chalcopyrite cadmium silicon arsenide [No. 122] was studied in PET-MAD-S 1.6 (machine-learned potential), where its ΔE$_f$ equals -0.2 eV atom⁻¹. In the lab, it shows a formation enthalpy of -74.5 kJ/mol. Within HSE06 hybrid DFT, ScCuS$_2$ [No. 166] is found to have a ΔE$_f$ of -1.4 eV atom⁻¹. ZnLi$_7$ [No. 225] was studied in AM05, where its ΔE$_f$ equals 0.0 eV atom⁻¹. Ge$_2$Bi$_2$Te$_5$ [No. 1] (P1 configuration, 44% heteroatomic pairs) was studied in PET-OMat-S (machine-learned potential), where its ΔE$_f$ equals -0.1 eV atom⁻¹. When Ge2Bi2Te5 (P-3m1) is measured, the formation enthalpy is -210 kJ/mol, or -0.2418 eV/atom (powder, 298 K, EMF of concentration cells). Within DFT (PBEsol), Sc5Si4 [C2/m] is found to have a ΔE$_f$ of -0.8 eV atom⁻¹. Ca$_5$Cd [No. 12] was studied in HSE06 hybrid DFT (remark: doubtful: it relaxed to a cell whose proportions differ from the given one's by over 8%), where its ΔE$_f$ equals -0.1 eV atom⁻¹. Fe10SnSi [C2/m] was studied in r2SCAN meta-GGA, where its ΔE$_f$ equals 0.0 eV atom⁻¹. LaZnSn$_2$ [No. 11] was studied in SOGGA (remark: doubtful: it includes the strain energy of another functional's geometry), where its ΔE$_f$ equals -0.5 eV atom⁻¹.